DFT results

According to r2SCAN meta-GGA, In3GaBN5 (R3m) has an average volume per atom of 12.9 Å³ per atom.
According to DFT (PBEsol), CoAu5In2Bi2 (P3m1) has an average volume per atom of 21.2 Å³ per atom.
At the PET-OMAD-S (machine-learned potential) level, HfSiSe (hafnium silicon selenide) (P4/nmm) shows an average volume per atom of 17.6 Å³ per atom. In the lab, it shows a volume of 18.27 Å³/atom (diffraction).
According to SevenNet-l3i5 (machine-learned potential), HfAu2 (I4/mmm) (P = 9 GPa) has an average volume per atom of 17.8 Å³ per atom.
At the PET-OMat-S (machine-learned potential) level, PbHg4Te5 (I-4m2) shows an average volume per atom of 39.2 Å³ per atom.
At the r2SCAN meta-GGA level, In2Al6Sb5As3 (P3m1) shows an average volume per atom of 28.3 Å³ per atom.
According to rVV10, C20H16Br2 (P-1) (P = 4.5 GPa) has an average volume per atom of 8.6 Å³ per atom. As measured, C20H16Br2 (P-1) at ambient pressure has a volume of 10.60 Å³/atom (133 K, diffraction).
According to PET-MAD-S 1.6 (machine-learned potential), monteponite (cadmium monoxide) has an average volume per atom of 13.0 Å³ per atom. When CdO (Fm-3m) is measured, the volume is 12.94 Å³/atom (diffraction).
At the PET-OMat-S (machine-learned potential) level, Ca2PtNiO6 (R-3) shows an average volume per atom of 11.8 Å³ per atom.
According to r2SCAN meta-GGA, In3Ga4Sb4As3 (R3m) has an average volume per atom of 28.8 Å³ per atom.
According to HSE06 hybrid DFT, Hf6Bi2As (P-62m) has an average volume per atom of 21.7 Å³ per atom.
According to rev-vdW-DF2, SbF5 (antimony(V) fluoride) (I4/m) has an average volume per atom of 14.0 Å³ per atom.